Ta6C5N (Amm2) by OFR2 (remark: doubtful: it includes the strain energy of another functional's geometry) → mixing energy relative to TaN and TaC in the P-62m structure -20.53 meV per atom
Sc2RuCo (Fm-3m), (110) surface, 6.6 Å film by DFT-PBEsol → density of states within about 0.2 eV of the Fermi energy 1.257 states/eV per atom
BaI2 (P31m, trigonal), S on the I site (4-fold site), 1 out of 18 by DFT (r2SCAN) → total spin moment ms of the cell 0.995 μ_B, largest on-site spin moment 0.397 μ_B
LiLa2RuO6 (C2/m, monoclinic) by optB88-vdW (remark: not the ground state) → largest on-site spin moment 1.800 μ_B; vs experimental value: LiLa2RuO6 (P21/c): ordered moment = 2.2 μB (for Ru, give or take 0.2, by neutron diffraction)
Li4LaSb3O8 (I4mm) by DFT-PBEsol (remark: doubtful: the gap is so narrow that the bands may be inverted) → conduction-band effective mass 0.13 m0
V2CuGa (P21/m), (001) surface, 8.3 Å film by HISS → density of states within about 0.2 eV of the Fermi energy 0.634 states/eV per atom
A15 Mo3Al (Pm-3n), Co substituting for Mo, 16.7% Co by DFT (LDA) → density of states within about 0.4 eV of the Fermi energy 0.775 states/eV per atom, near-EF spin polarization 0.16 %, total spin moment ms of the cell 0.270 μ_B, largest on-site spin moment 0.228 μ_B
SrBeF4 (P21/c, monoclinic), Cu on the Be site, 1 out of 8 by r²SCAN+D3(BJ)-ATM (remark: doubtful: it includes the strain energy of another functional's geometry) → ΔE_sub 6.26 eV
Ti2TaMn (P4/mmm) by hybrid DFT (HSE06) → density of states within about 0.4 eV of the Fermi energy 0.584 states/eV per atom
K2CdGeSe3S (Cm, monoclinic) by B3LYP (remark: doubtful: it includes the strain energy of another functional's geometry) → mixing energy relative to K2CdGeSe4 and K2CdGeS4 in the I-42m structure 2.436 meV per atom
HfTiCu (P4/nmm), (001) surface, 10.6 Å film by DFT (r2SCAN) → E_vac − EF 4.06 eV
CrAl2 (I41/amd, tetragonal), (001) surface plane, t_film = 5.8 Å by HISS → density of states within about 0.2 eV of the Fermi energy 0.328 states/eV per atom, near-EF spin polarization -23.55 %, largest on-site spin moment 3.950 μ_B